Simulation summary

Mn-Fe-Ni compound Mn3FeNi2 [P4/mmm], biaxial ε_∥ = +1.5%, (110) plane
functional: PBEsol
magnetization M: 2.0 μB/atom

calcium vanadium zinc fluoride CaVZnF6 [P312], biaxial ε_∥ = +1.2%, (0001) plane
functional: LDA+U
magnetization M: 0.3 μB/atom

A-Gd2O3
functional: PBEsol+D3(BJ)+U
magnetization M: 2.8 μB/atom

RbReCl6 [R-3]
functional: optB88-vdW
magnetization M: 0.2 μB/atom

zirconium molybdenum titanium telluride ZrMoTiTe6 [R3]
functional: BEEF-vdW
magnetization M: 0.2 μB/atom

NiSc2S4 [C2/m]
functional: optB86b-vdW
remark: not the ground state
magnetization M: 0.0 μB/atom

VClBr3 [Pmn21], at 2 GPa
functional: r2SCAN+rVV10
magnetization M: 0.2 μB/atom

TiMnO3-I
functional: r2SCAN
remark: not the ground state
magnetization M: 1.0 μB/atom

Fe2As2O7 [C2/m]
functional: vdW-DF-cx
magnetization M: 0.7 μB/atom

Co-Pt-Cu compound Co2Pt3Cu [P4/mmm]
functional: WC
magnetization M: 0.8 μB/atom

HgMn3STe3 [Amm2], in the unit cell of HgZn3STe3
functional: HSEsol
magnetization M: 1.9 μB/atom

GdOF [P4/nmm]
functional: B3LYP
magnetization M: 2.3 μB/atom

Co-Pd-Pt compound Co2Pd3Pt3 [Fmmm]
functional: v2-sregTM
magnetization M: 0.8 μB/atom

GeCu2O4 [C2/c], +2.4% uniaxial strain along [100], other dimensions held
functional: LDA
magnetization M: 0.0 μB/atom

sodium gadolinium selenide NaGdSe2 [R-3m], biaxial ε_∥ = -0.8%, (0001) plane
functional: HSE06
magnetization M: 1.8 μB/atom

barium erbium oxide Ba2Er2O5 [C2/m], biaxially strained by +2.25% in the (010) plane, cell otherwise fixed
functional: PBEsol
magnetization M: 0.7 μB/atom

L12 Fe3Pt [Pm-3m], -2.4% biaxial strain in the (110) plane
functional: PBEsol
magnetization M: 1.9 μB/atom
lab value: unstrained Fe0.75Pt0.25 (Pm-3m): saturation moment per atom 2.15 μB

Co-Al-Ru-Cu compound CoAlRuCu [I4/mmm]
functional: v2-sregTM
magnetization M: 0.5 μB/atom

lithium cobalt tin oxide Li2CoSnO4 [P2/m]
functional: SOGGA
magnetization M: 0.4 μB/atom

Mg-Ce-Sn compound MgCeSn [I4/mmm], biaxial ε_∥ = +3%, (100) plane
functional: HSE06
magnetization M: 0.4 μB/atom

vanadium selenide VSe2 [Pnma], in the unit cell of HfSe2
functional: PBEsol
magnetization M: 0.4 μB/atom

FePd2Rh [I-4m2], at 4 GPa
functional: WC
magnetization M: 1.0 μB/atom

barium iridium palladium oxide BaIrPdO6 [P312], biaxial ε_∥ = -2.4%, (0001) plane
functional: MS1
magnetization M: 0.3 μB/atom

calcium manganese chromium selenide CaMnCr4Se8 [F-43m]
functional: PBEsol
magnetization M: 1.2 μB/atom

NaBVO4 [I-4]
functional: r2SCAN+D3(BJ)
magnetization M: 0.1 μB/atom

Lu-Ti-Co compound LuTi2Co3 [P4/mmm]
functional: PBEsol
magnetization M: 0.0 μB/atom

Zr-Ir-Co-Al compound ZrIrCoAl [F-43m]
functional: r2SCAN
magnetization M: 0.2 μB/atom

hexagonal Mn3Ge, biaxial ε_∥ = +1.2%, (11-20) plane
functional: r2SCAN
magnetization M: 2.7 μB/atom
lab value: unstrained Mn3Ge (D0_22, I4/mmm): saturation moment per atom 0.23 μB (298 K, composition Mn3.4Ge)

copper manganese indium telluride CuMn2InTe4 [I-42m]
functional: r2SCAN
magnetization M: 0.0 μB/atom

Zr-Fe-Al compound Zr2FeAl3 [R-3m]
functional: AM05
magnetization M: 0.3 μB/atom

barium strontium nickel oxide BaSr2NiO4 [C2/c], under 2.5 GPa
functional: PBEsol
magnetization M: 0.2 μB/atom

Ag2CdVTe4 [I-42m], -1.5% uniaxial strain along [001]
functional: PBEsol
magnetization M: 0.1 μB/atom